Computed values

With CAM-B3LYP, we obtain for ordered Cd0.25Zn0.75Se (space group R3m) a computed lowest direct band-gap energy E_dir of 4.344 eV. Measurements on Cd0.25Zn0.75Se (alloy, F-43m) find a band gap of 2.46 eV (film, 15 K, photoluminescence). Calculations on Ge2As2Te5 (space group P-3m1) with r2SCAN+rVV10 (remark: without LO-TO splitting) yield a highest optical phonon frequency at Γ of 194 cm^-1. With rVV10, we obtain for SrS2O6 (space group R3) a Voigt–Reuss–Hill shear modulus of 4.37 GPa, an E_VRH of 11.49 GPa, an elastic stiffness coefficient c11 of 29.92 GPa, an elastic stiffness coefficient c12 of 19.10 GPa, an elastic stiffness coefficient c13 of -1.38 GPa and an elastic stiffness coefficient c33 of 15.34 GPa. Calculations on InGa2Al3P6 (space group P3m1) with GFN1-xTB (tight binding) yield a Voigt–Reuss–Hill shear modulus of 34.50 GPa, an E_VRH of 89.04 GPa, an elastic stiffness coefficient c11 of 119.7 GPa, an elastic stiffness coefficient c12 of 50.36 GPa, an elastic stiffness coefficient c13 of 37.49 GPa and an elastic stiffness coefficient c33 of 147.5 GPa. With DFT-r2SCAN, we obtain for Cu4Sn (space group I4/m) (+1.6% biaxial strain in the (001) plane) (remark: without LO-TO splitting) a highest optical phonon frequency at Γ of 198 cm^-1. With DFT-PBEsol, we obtain for BiMoN3 (space group Cmcm) ((001) in-plane biaxial strain of -3%, no out-of-plane cell relaxation) (remark: without LO-TO splitting) a highest optical phonon frequency at Γ of 874 cm^-1. Calculations on InS (space group R-3m) with PBEsol+D3(BJ) (remark: doubtful: it includes the strain energy of another functional's geometry) yield a relative total energy (Pnnm phase taken as zero) of 40.57 meV atom⁻¹. With MS2, we obtain for Cu2CdSiS2Te2 (space group C2) (remark: doubtful: it includes the strain energy of another functional's geometry) a formation energy of -0.27 eV atom⁻¹.